When elemental bismuth-IV [Cmce] is calculated with PBE, the density of electronic states g(E) within roughly 0.2 eV on either side of the Fermi level is 0.557 states/eV per atom.

When AgCuO [Cmme] is calculated with PBEsol (remark: without LO-TO splitting), the highest phonon wavenumber at q = 0 (without LO–TO splitting) is 677 cm^-1.

When WMoSeTe3 [P3m1] (biaxial ε_∥ = +1%, (0001) plane) is calculated with HSE06@PBE (remark: doubtful: the step to a band edge, which was taken from another method's bands, may not hold here), the computed min. direct gap is 1.177 eV.

As measured, Ir2P (Fm-3m) has a bulk modulus of 306 GPa (cubic anti-fluorite (CaF2-type), 300 K, synchrotron powder XRD in diamond anvil cell). When Ir2P (diiridium phosphide) [Fm-3m] is calculated with LDA, the bulk modulus is 327 GPa.

We ran rev-vdW-DF2 on WMnS2Se2 [P3m1] and found that its ΔE_f is -0.62 eV per atom.

We ran revPBE on HfWO4 [P4/mmm] (+0.75% uniaxial deformation along [001]) and found that its computed band gap is 0.00 eV.

We ran PBEsol on Ga5AlN5P [P3m1] and found that its computed band gap is 0.00 eV.

We ran HSE06 on KLaFeTaO6 [P4mm] (remark: not the ground state) and found that its net magnetic moment μ is 0.50 μ_B/atom.

We ran MACE-MPA-0 (machine-learned potential) on delafossite AuAlO2 [R-3m] and found that its V/N is 11.3 Å³/atom.

When GaBNP [P-6m2] (biaxial ε_∥ = -2.4%, (0001) plane) is calculated with PBE+D3(BJ), the ε_⊥ (normal to the (0001) plane) is -0.057 %.

We ran GFN1-xTB (tight binding) on In2Ga3P5 [R3m] (P = 6 GPa) and found that its frequency of the lowest Γ-point optical mode (negative values denote imaginary frequencies) is 25.04 cm^-1.

When AgGaSTe [R3m] is calculated with SevenNet-l3i5 (machine-learned potential), the V/N is 21.7 Å³/atom.

When MgCdZn2Se4 [P3m1] (on the lattice of MgCdZn2S4) is calculated with PBE, the average nearest-neighbour interatomic distance is 2.410 Å and the avg. NN distance at the Se site (4 neighbors) is 2.443 Å.

When Co2PI [P-6m2] is calculated with PBE+D2, the density of electronic states g(E) within roughly 0.2 eV on either side of the Fermi level is 0.745 states/eV per atom and the mean carrier speed at the Fermi energy is 3.102 10⁵ m/s.

We ran PBEsol on HfZrSnO6 [P3m1] and found that its computed min. direct gap is 2.955 eV.

When Ba2TiMoO6 [Fm-3m] is calculated with vdW-DF2, the ΔE_f is -3.16 eV per atom.